According to GGA-PBEsol, a Cd substitutional on Tl in In$_{2}$TlNaC$_{2}$ [P-6m2, #187] (1 in 4) has a cell parameter a of 3.693 Å, a cell length c of 10.01 Å, an average distance from the impurity site to the 18 nearest atoms of 3.568 Å and a volumetric strain based on volume per atom of -0.241 %.
At the PBE+D3(BJ) level, TaNbSe2Te2 [P-6m2] shows a cell parameter a of 3.511 Å and a cell length c of 13.10 Å.
According to GGA-PBEsol, the (11-20) surface of CoCu [P-6m2] (6.1 Å film) has a density of states N(E) averaged over approximately E$_{F}$ ± 0.2 eV of 1.123 states/eV per atom, a spin polarisation near the Fermi level of -74.14 % and a maximum site-projected spin moment of 1.809 μ_B.
At the WC level, the (001) surface of rock-salt ZrC [Fm-3m] (14.1 Å film) shows a calculated VBM–CBM gap of 0.00 eV.
At the GGA-PBE level, Ba2SrSn3O9 [P-3m1] shows a mixing enthalpy with respect to Pm-3m BaSnO$_{3}$ and Pm-3m SrSnO$_{3}$ of 1.428 meV per atom.
At the GGA-PBEsol level, TiHfGe$_{2}$O$_{8}$ [Pm, #6] shows a ρ of 4.054 g/cm³, a ⟨d$_{NN}$⟩ of 1.825 Å, a cell parameter a of 6.040 Å, a cell parameter along the b axis of 3.785 Å, a cell length c of 8.950 Å and a lattice parameter β (conventional cell) of 90.04 °.
At the r²SCAN level, AlGa$_{2}$N$_{3}$ [P3m1, #156] shows a calculated width of the largest electronic gap close to E$_{F}$ of 2.748 eV and a calculated E$_{LUMO}$ − E$_{HOMO}$ of 2.748 eV. Experimentally, AlGa2N3 (alloy, P63mc) has a band gap of 4.09 eV (film, photoluminescence peak).
According to r²SCAN, Bi substituting for As (site 2 of 3) in Ga5AlP3As3 [Pm] (1 in 6) has an energy of substitution of 1.72 eV.